C16H10N4 (P-1): theory against experiment

Volume
- calculated, r2SCAN+rVV10: 9.23 Å³/atom
- experiment: 9.86 Å³/atom (298 K, diffraction)